* MgTiCuZn (F-43m), at 15 GPa: LDA mean atomic volume 12.9 Å3/atom
* Ag3PS4 (P-43m): HSE06 ΔH_f -0.24 eV per atom
* orthorhombic Ta3HfC4 (Pmmm): r2SCAN ρ_calc 14.01 g/cm^3, average distance from each atom to its closest neighbor 2.236 Å, cell length a 3.179 Å, lattice parameter b 4.504 Å, length of lattice vector c 6.368 Å, average of the 6 shortest interatomic distances from the Hf site 2.266 Å
* LiSr2NSe (P4/mmm): HSE06 (remark: doubtful: it includes the strain energy of another functional's geometry) ΔH_f -1.18 eV per atom
* hexagonal CrSnO2 (P63/mmc): LDA (VWN) (remark: doubtful: the average over energy may be far from the value at the Fermi level itself, and can even change the other way) DOS near E_F (about ±0.2 eV) 0.149 states/eV per atom, spin polarization near the Fermi level 30.86 %
* Zn7P (Fm-3m): HSE06 (remark: doubtful: it includes the strain energy of another functional's geometry) ΔH_f 0.10 eV per atom
* In2GaBi3 (I-4m2): r2SCAN ΔH_f -0.05 eV per atom
* B8 aluminium arsenide, -2.4% biaxial strain in the (0001) plane: GFN1-xTB (tight binding) (remark: doubtful: it relaxed to a cell whose proportions differ from the given one's by over 8%) mean atomic volume 16.3 Å3/atom [lab value: unstrained AlAs (F-43m): volume = 22.67 Å³/atom (diffraction)]
* Fr5CuO2Te (P4/mmm), -3% biaxial strain in the (110) plane: HISS mean atomic volume 38.3 Å3/atom
* tetragonal TiAg2 (P4/nmm): r2SCAN mean atomic volume 17.2 Å3/atom
* Rb2Mg2AsSb (P4mm): WC hole eff. mass (directional harmonic avg.) 0.523 m₀
* monoclinic Ag2Al2SeS3 (C2): HSE06 (remark: doubtful: it includes the strain energy of another functional's geometry) enthalpy of mixing ΔH_mix from the I-42d end members AgAlSe2 and AgAlS2 4.149 meV per atom
* ZnNi2Sb (Fm-3m), on the lattice of MgNi2Sb: SevenNet-0 (machine-learned potential) lowest optical phonon frequency at Γ (imaginary shown as negative) 68.82 cm⁻¹
* tetragonal CsCd4P2As (P4/mmm): r2SCANh calculated energy band gap 1.29 eV
* orthorhombic ScRhPtAu (Pmmm): SCAN+rVV10 mean atomic volume 15.5 Å3/atom
* Au6MgAl (Fm-3m): PET-OMat-S (machine-learned potential) bulk elastic modulus 122 GPa
* BaAuZn2 (R3m): r2SCAN+SOC mean atomic volume 25.2 Å3/atom
* trigonal Pb2SnS2Te (P-3m1), at 4 GPa: r2SCAN lowest optical phonon frequency at Γ (imaginary shown as negative) 24.20 cm⁻¹
* LaCu2GaGe (I4mm), on the lattice of LaRh2GaGe: PBEsol DOS near E_F (about ±0.2 eV) 0.379 states/eV per atom, direction-averaged Drude plasma frequency 5.144 eV, in-plane Drude plasma frequency 4.755 eV, c-axis Drude plasma frequency 5.845 eV, direction-averaged ρλ 13.70 10⁻¹⁶ Ω m², ρλ perpendicular to the c-axis 15.35 10⁻¹⁶ Ω m²
* CsKNa2S2 (P4mm): r2SCAN ΔH_f -1.28 eV per atom
* monoclinic Zn3HgSe2STe (Pm): HSE06 calculated energy band gap 1.15 eV
* AgLiZnTe2 (P3m1), on the lattice of NaLiZnTe2: HSE06 calculated energy band gap 1.34 eV
* tetragonal SrZn3Al4 (P4/mmm): HSE06 DOS near E_F (about ±0.2 eV) 0.308 states/eV per atom
* V4Cr (R-3m), +1.5% shear strain between [11-20] and [0001]: r2SCAN lowest optical phonon frequency at Γ (imaginary shown as negative) 214.8 cm⁻¹
* tetragonal CaPdNiP2 (I-4m2), +3.6% uniaxial strain along [001]: mTASK DOS near E_F (about ±0.2 eV) 0.432 states/eV per atom
* tetragonal In2SeCl4 (I4/mmm): DD-r2SCANH calculated energy band gap 3.41 eV
* tetragonal Cs2MgH4 (I4/mmm), -0.8% uniaxial strain along [100]: AM05 mean atomic volume 19.8 Å3/atom [lab value: unstrained Cs2MgH4 (Pnma): volume = 23.59 Å³/atom (diffraction)]
* tetragonal B2GaAl2N5 (I-4m2): r2SCAN ΔH_f -0.99 eV per atom
* rhombohedral Zn3MoO6 (R3), +1% biaxial strain in the (0001) plane: PBEsol E_strain 1.765 meV per atom, avg. in-plane stress (+ = tension) 2.563 GPa
* hexagonal RuNi2Cu (P-6m2), -2.25% uniaxial strain along [1-100], other dimensions held: HSE06 calculated energy band gap 0.00 eV
* tetragonal MgCdHgTe3 (P-4m2): r2SCAN cell length a 4.632 Å, length of lattice vector c 19.48 Å, ρ_calc 5.722 g/cm^3, average distance from each atom to its closest neighbor 2.819 Å
* trigonal CsLiCdO2 (P3m1): PBEsol (remark: without LO-TO splitting) highest optical phonon frequency at Γ 488 cm⁻¹